First-principles data

compound  space group  functional  average volume per atom [Å^3/atom]  experiment
CN$_{2}$Ta$_{3}$  Amm2  PBEsol  11.4  -
HfSi$_{2}$Zr  Pmc2$_{1}$  PET-OMat-S (machine-learned potential)  17.4  -
antifluorite Li$_{2}$O  -  PET-MAD-S 1.6+D3(BJ) (machine-learned potential)  7.7  volume = 8.22 Å³/atom (diffraction)
chalcopyrite AgGaSe2  I-42d  SevenNet-l3i5+D3(BJ) (machine-learned potential)  24.8  volume = 24.26 Å³/atom (diffraction)